Simulation summary

Formula & Space group & System & Method & Remark & Result & experimental value \\
\hline
cubic NiO$_{6}$Sr$_{2}$W & Fm$\bar{3}$m & - & DFT (PBEsol) & - & atomic volume 12.0 Å^3/atom & NiO6Sr2W (I4/m): volume = 12.22 Å³/atom (diffraction) \\
GaInO$_{3}$ & C2/m & at 6 GPa & HSE06@PBE & - & calculated band-gap energy 3.22 eV & GaInO3 (β-Ga2O3 type, C2/m) at ambient pressure: band gap = 3.3 eV (approximate) \\
RuSn$_{2}$ & I4/mcm & - & DFT (r2SCAN) & - & atomic volume 19.5 Å^3/atom & volume = 19.37 Å³/atom (diffraction) \\
moissanite-6H (CSi) & - & started as P63mc & rev-vdW-DF2 & - & density ρ 3.187 g/cm^3; avg. NN distance r$_{NN}$ 1.892 Å; a-axis lattice constant 3.090 Å; lattice parameter c 15.16 Å; shortest interatomic distance involving Si 1.891 Å & density = 3.2 g/cm³ (α (6H)), a = 3.086, c = 15.117 Å (6H, 298 K) \\
ordered MgGe$_{0.5}$Si$_{0.5}$N$_{2}$ & Pc & +4.5% shear strain between [100] and [010] & DFT (r2SCAN) & - & calculated band-gap energy 4.03 eV & - \\
Ge$_{5}$Pb & C2/m & +1.5% uniaxial strain along [100] & DFT (PBEsol) & doubtful & ΔE vs. the undeformed cell 1.424 meV per atom & - \\
LiBGeO4 & I-4 & +2.4% biaxial strain in the (001) plane & DFT (PBE) & - & calculated band-gap energy 4.69 eV & - \\
CdZn3S2Te2 & Cmm2 & -1% biaxial strain in the (010) plane & Stillinger-Weber (force field) & - & ΔE vs. the undeformed cell 2.088 meV per atom; direction-averaged in-plane stress σ$_{ip}$ (positive for tension) -1.338 GPa & - \\
CaFeH$_{6}$Mg & F$\bar{4}$3m & +1.5% biaxial strain in the (110) plane & DFT-LDA & - & calculated smallest direct gap 1.449 eV & - \\
MgNaSb & P4/nmm & -1.2% biaxial strain in the (001) plane & PBE+D4 & doubtful: the cell isn't fully relaxed & calculated smallest direct gap 1.082 eV & - \\
ordered Sn$_{0.5}$Ge$_{0.5}$Se$_{0.5}$Te$_{0.5}$ & Pmn2$_{1}$ & +2% uniaxial strain along [001], other dimensions held & HSE06@PBE & - & calculated band-gap energy 0.74 eV & - \\
FeBi2SnO6 & Cm & - & hybrid DFT (HSE06) & not the ground state & net spin moment 0.40 μ_B/atom & - \\
ordered BaZr$_{0.5}$Ti$_{0.5}$O$_{3}$ & P4/mmm & at 4 GPa & rigid-ion Morse (force field) & - & atomic volume 13.5 Å^3/atom & - \\
NiZnSn2 & P-3m1 & - & DFT (r2SCAN) & - & electronic density of states at the Fermi level N(E$_{F}$) 0.371 states/eV per atom; average v$_{F}$ 9.194 10⁵ m/s; G$_{Hill}$ 39.79 GPa; modulus of elasticity (Hill average) 103.2 GPa; elastic constant C$_{11}$ 138.1 GPa; elastic constant C$_{12}$ 67.16 GPa & - \\
Li$_{2}$NbO$_{6}$Sb & P4/m & - & SevenNet-l3i5 (machine-learned potential) & - & elastic constant C$_{44}$ 66.17 GPa & - \\
NiRh$_{5}$Ti$_{4}$ & P4/mmm & - & DFT (r2SCAN) & - & DOS within ~0.2 eV of E$_{F}$ 0.849 states/eV per atom; spin polarization around the Fermi energy -21.24 % & - \\
alpha-Li$_{3}$Sb & - & at 1.5 GPa & PBE+D3 & - & calculated smallest direct gap 1.940 eV & Li3Sb (Fm-3m): smallest direct gap = 3.1 eV (film, optical) \\
TaMo & Pm-3m & on the lattice of WMo & DFT (PBE) & - & DOS within ~0.2 eV of E$_{F}$ 0.554 states/eV per atom; average v$_{F}$ 8.453 10⁵ m/s; G$_{Hill}$ 101.0 GPa; modulus of elasticity (Hill average) 271.0 GPa; elastic constant C$_{11}$ 460.8 GPa; elastic constant C$_{12}$ 198.0 GPa & - \\
CdHgSSe & P3m1 & - & hybrid DFT (HSE06) & - & calculated smallest direct gap 0.485 eV & - \\
Bi$_{2}$GeTe$_{4}$ & - & free-standing 2D crystal & DFT (r2SCAN) & - & calculated smallest direct gap 1.359 eV & - \\
ordered Si$_{0.5}$Sn$_{0.5}$ & Imm2 & - & DFT (PBEsol) & - & atomic volume 26.9 Å^3/atom & - \\
Na4OsN2S & P4/mmm & - & MACE-MPA-0 (machine-learned potential) & - & atomic volume 17.2 Å^3/atom & - \\
layered Li2MnO3 & C2/m & +1.5% uniaxial strain along [100] & LAK & not the ground state & highest spin moment of any atom 2.888 Bohr magnetons & unstrained Li2MnO3 (C2/m): ordered moment = 2.296 μB (single crystal, for Mn, 10 K, single-crystal neutron diffraction) \\
Al$_{3}$AsNP & P3m1 & - & DFT (PBE) & - & bulk modulus 90 GPa & - \\